Simulation summary

compound & space group & system & theory & remark & result & experimental value \\
\hline
trigonal KSrTlCl$_6$ & P312, No. 149 & - & GGA-PBEsol & - & bulk modulus 13 GPa & - \\
Ti2Ru3Al & P4/mmm & +3.6% biaxial strain in the (001) plane & AM05 & - & volume 14.5 Å³ per atom & - \\
tetragonal AgCuCdSiTe$_4$ & I$\bar{4}$, No. 82 & (110)-plane biaxial strain: +2% & HSE06 hybrid DFT & - & calculated smallest direct gap 1.003 eV; energy relative to the unstrained cell 5.891 meV/atom; mean in-plane stress, positive in tension 1.559 GPa & - \\
monoclinic Ag$_2$SiS$_3$ & Cc, No. 9 & under 8 GPa pressure & PBEsol+D3+SOC & - & calculated band gap 1.66 eV & - \\
rhombohedral NaAlSbH & R3m, No. 160 & - & r2SCAN meta-GGA & doubtful & hole mass (harmonic mean over directions) 0.268 m_e & - \\
InGaZnO4 & R3m & +1% biaxial strain in the (10-10) plane, other dimensions held & GGA-PBEsol & - & calculated band gap 1.11 eV & unstrained InGaZnO4 (phase not stated): band gap = 3.4 eV \\
L12 TiAl3 & Pm-3m & - & r2SCAN meta-GGA & - & Poisson's ratio (Hill average) 0.226; longitudinal speed of sound in a polycrystal 7.976 km/s; transverse speed of sound in a polycrystal 4.747 km/s; elastic Debye temperature 628.1 K & TiAl3 (I4/mmm): Poisson's ratio = 0.18; TiAl3 (I4/mmm): Debye temperature = 681 K (single crystal, 295 K, from elastic constants, ultrasonic velocities) \\
rhombohedral In$_5$NP$_4$ & R3m, No. 160 & +3% strain along [0001], no Poisson relaxation & r2SCAN meta-GGA & - & mean distance to the nearest neighbour 2.457 Å; shortest distance from In to its first shell of neighbours 2.194 Å; longest distance from In to its first shell of neighbours 2.609 Å & - \\
orthorhombic ordered Sn$_{0.75}$Si$_{0.25}$O$_2$ & Immm, No. 71 & - & HSE06 hybrid DFT & - & calculated band gap 3.39 eV & - \\
tetragonal CaAgSi$_3$ & I4mm, No. 107 & - & GGA-PBEsol & - & bulk modulus 85 GPa & - \\
Cu2As & P4/nmm & - & rMS-RPBEl & - & density of states within about 0.2 eV of the Fermi level 0.323 states/eV per atom & - \\
rhombohedral AgCuAl$_2$ & R3m, No. 160 & - & EAM (force field) & doubtful: it relaxed to a cell whose proportions differ from the given one's by over 8% & volume 15.7 Å³ per atom & - \\